Computed values

Task: estimate the rev-vdW-DF2 result for SnLi2I4 (P-1).
Answer: computed widest gap near the Fermi level 1.877 eV and computed gap between filled and empty levels 1.877 eV

Task: estimate the HSE06 hybrid DFT result for a Co atom occupying a Mg lattice site (CoMg) in antifluorite magnesium germanide (1 out of 32).
Answer: computed widest gap near the Fermi level 0.424 eV, computed gap between filled and empty levels 0.424 eV, net spin moment of the cell 3 μB and largest spin moment on one atom 2.509 μB
As measured, undoped Mg2Ge (antifluorite, Fm-3m) has a band gap of 0.54 eV (298 K).

Task: estimate the SCAN result for CsBeBr3 (Cmc21).
Answer: computed widest gap near the Fermi level 5.263 eV and computed gap between filled and empty levels 5.263 eV

Task: estimate the GGA-PBEsol result for an As atom occupying a P lattice site (AsP) in Zn4P6N12S (I-43m) (1 out of 12).
Answer: computed widest gap near the Fermi level 4.050 eV and computed gap between filled and empty levels 4.050 eV

Q: What does r²SCAN+SOC give for Sr2NaKCl6 (R3)?
A: The computed widest gap near the Fermi level is 6.005 eV and the computed gap between filled and empty levels is 6.005 eV.

Q: What does HISS give for a neutral Se-site vacancy (VSe) (site 2 of 2) in Pb6S2Se3Te (P-3m1) (36-atom host supercell)?
A: The computed widest gap near the Fermi level is 0.543 eV and the computed gap between filled and empty levels is 0.543 eV.

Q: What does HSE06+D3(BJ) give for B substituting for Hg in cinnabar-type HgSe (P3221) (16.7% B)?
A: The computed widest gap near the Fermi level is 0.871 eV and the computed gap between filled and empty levels is 0.000 eV.
In the lab, undoped HgSe (F-43m) shows a band gap of 0.0 eV (zero-gap material).

Q: What does HSE06 hybrid DFT give for a Sb atom occupying an As lattice site (SbAs) (site 3 of 5) in Al2B4PAs5 (Cm) (1 out of 15)?
A: The computed widest gap near the Fermi level is 1.150 eV and the computed gap between filled and empty levels is 1.150 eV.

Task: estimate the HISS result for Gd2O3 (Ia-3).
Answer: computed widest gap near the Fermi level 5.794 eV, computed gap between filled and empty levels 5.794 eV and largest spin moment on one atom 6.929 μB
Experimentally, it has a band gap of 5.4 eV (at an unstated temperature).

Q: What does r²SCAN+rVV10 give for a neutral Cr-site vacancy (VCr) (4-fold site) in AgCr3O8 (P-1) (36-atom host supercell)?
A: The computed widest gap near the Fermi level is 0.458 eV and the computed gap between filled and empty levels is 0.101 eV.

Q: What does r²SCAN+D4 give for ZnLiNaO2 (P3m1)?
A: The computed widest gap near the Fermi level is 2.350 eV and the computed gap between filled and empty levels is 2.350 eV.

Q: What does r²SCAN+rVV10 give for a H atom occupying an O lattice site (HO) in zirconium silicate (ZrSiO4) (I41/amd) (1 out of 24)?
A: The computed widest gap near the Fermi level is 4.292 eV and the computed gap between filled and empty levels is 0.585 eV.
As measured, undoped ZrSiO4 (I41/amd) has a band gap of 7.1 eV (estimate from synchrotron-excited luminescence spectra).

Q: What does GGA-PBEsol give for I substituting for Se (next to 3 Cd and 1 Zn) in Cd3ZnSe2Te2 (Pm) (1 in 8)?
A: The computed widest gap near the Fermi level is 0.437 eV and the computed gap between filled and empty levels is 0.000 eV.

Task: estimate the MS2 result for a neutral Y-site vacancy (VY) in BiYK2S4 (P2/m) (32-atom host supercell).
Answer: computed widest gap near the Fermi level 2.358 eV and computed gap between filled and empty levels 0.000 eV

Q: What does HSE06+D3(BJ) give for HgAsP (P3m1)?
A: The computed widest gap near the Fermi level is 0.779 eV and the computed gap between filled and empty levels is 0.779 eV.

Task: estimate the r²SCAN+D3(BJ)-ATM result for an As atom occupying a Se lattice site (AsSe) (next to 3 Cd and 1 Zn) in ZnCd2Se3 (P31m) (1 out of 18).
Answer: computed widest gap near the Fermi level 0.899 eV and computed gap between filled and empty levels 0.000 eV
Experimentally, undoped ZnCd2Se3 (alloy, P63mc) has a band gap of 1.99 eV (295 K, photoluminescence).

Q: What does rVV10 give for TaBiSn2O6 (R3)?
A: The computed widest gap near the Fermi level is 2.191 eV and the computed gap between filled and empty levels is 2.191 eV.

Q: What does HSE06 hybrid DFT give for InYSe3 (R3c)?
A: The computed widest gap near the Fermi level is 1.819 eV and the computed gap between filled and empty levels is 1.819 eV.

Task: estimate the DFT-LDA result for CdSiP2 (I-42d).
Answer: computed widest gap near the Fermi level 1.235 eV and computed gap between filled and empty levels 1.235 eV
As measured, it has a band gap of 2.2 eV (chalcopyrite, 298 K).

Q: What does HSE06 hybrid DFT give for a F atom occupying an O lattice site (FO) (4-fold site) in M-type gadolinium tantalate (C2/c) (F doping level: 6.25%)?
A: The computed widest gap near the Fermi level is 4.845 eV, the computed gap between filled and empty levels is 0.404 eV and the largest spin moment on one atom is 6.937 μB.

Q: What does HSE06 hybrid DFT give for Al21Si2P10As9 (P1) (dopants close together)?
A: The computed widest gap near the Fermi level is 1.371 eV and the computed gap between filled and empty levels is 1.371 eV.

Task: estimate the HSE06 hybrid DFT result for a neutral Te-site vacancy (VTe) (site 5 of 7) in Zn6HgTe7 (P1) (28-atom host supercell).
Answer: computed widest gap near the Fermi level 1.899 eV and computed gap between filled and empty levels 1.899 eV

Task: estimate the HSE06 hybrid DFT result for Sb substituting for Te (site 3 of 3) in Cd5HgTe6 (P1) (1 in 18).
Answer: computed widest gap near the Fermi level 1.036 eV and computed gap between filled and empty levels 0.000 eV

Q: What does GGA-PBEsol give for a neutral As interstitial in Ba4As2ClI (P2/m) (32-atom cell)?
A: The computed widest gap near the Fermi level is 0.667 eV and the computed gap between filled and empty levels is 0.106 eV.

Task: estimate the HISS result for a neutral I vacancy (3-fold site) in Na2YAgI6 (R3) (30-atom cell).
Answer: computed widest gap near the Fermi level 4.012 eV, computed gap between filled and empty levels 0.189 eV, net spin moment of the cell 1 μB and largest spin moment on one atom 0.218 μB

Task: estimate the HSE06 hybrid DFT result for Cu substituting for B in cubic BAs (F-43m) (1 in 27).
Answer: computed widest gap near the Fermi level 1.168 eV and computed gap between filled and empty levels 0.000 eV
When undoped BAs (zincblende, F-43m) is measured, the band gap is 1.82 eV.

Task: estimate the optB88-vdW result for CdI2-type SiS2 (P-3m1).
Answer: computed widest gap near the Fermi level 1.426 eV and computed gap between filled and empty levels 1.426 eV

Task: estimate the HSE06 hybrid DFT result for Ba2Zn2AsSbF2 (P4mm).
Answer: computed widest gap near the Fermi level 0.531 eV and computed gap between filled and empty levels 0.531 eV

Q: What does sX-LDA give for a Ru atom occupying a Si lattice site (RuSi) in disilicon dinitride oxide (Si2N2O) (Cmc21) (Ru doping level: 25%)?
A: The computed widest gap near the Fermi level is 2.262 eV and the computed gap between filled and empty levels is 2.262 eV.

Task: estimate the HSE06 hybrid DFT result for ScRbTe2 (R-3m).
Answer: computed widest gap near the Fermi level 1.638 eV and computed gap between filled and empty levels 1.638 eV

Q: What does rMS-RPBEl give for a Fe atom occupying an Al lattice site (FeAl) in sodalite-type tetracalcium trialuminate (1 out of 12)?
A: The computed widest gap near the Fermi level is 2.618 eV and the computed gap between filled and empty levels is 2.618 eV.

Q: What does HSE06 hybrid DFT give for a neutral native O interstitial (O_i) in SnB2TiO6 (R-3) (40-atom host supercell)?
A: The computed widest gap near the Fermi level is 2.947 eV and the computed gap between filled and empty levels is 2.947 eV.